Simulation summary

| Compound | Space group | Case | Method | Remark | Highest optical phonon frequency at Γ [cm^-1] | measured |
|---|---|---|---|---|---|---|
| BaMn$_{2}$Bi$_{2}$ | P-3m1 | - | SevenNet-0 (machine-learned potential) | not the ground state; without LO-TO splitting | 157 | - |
| V$_{2}$Pt$_{3}$Ir$_{3}$ | P-6m2 | - | DFT-PBEsol | without LO-TO splitting | 251 | - |
| wurtzite ZnO | P63mc | +1% uniaxial strain along [1-100] | DFT-r2SCAN | without LO-TO splitting | 541 | ZnO (P63mc): highest zone-centre phonon 552 cm⁻¹ (the silent B1 mode, at 10 K, by inelastic neutron scattering, on a single crystal) |
| ordered Ta$_{0.5}$Nb$_{0.5}$Au | P4/mmm | - | DFT-PBEsol | without LO-TO splitting | 196 | - |
| Hf3VC2N2 | P4mm | - | MACE-MPA-0 (machine-learned potential) | without LO-TO splitting | 575 | - |
| PdCuZn$_{4}$ | C2/m | - | DFT-PBEsol | without LO-TO splitting | 225 | - |
| NbW$_{3}$Al$_{4}$ | Pm | in the unit cell of Ti$_{3}$NbAl$_{4}$ | DFT-r2SCAN | without LO-TO splitting | 378 | - |
| HfRhIrSn | F-43m | - | SevenNet-0 (machine-learned potential) | without LO-TO splitting | 128 | - |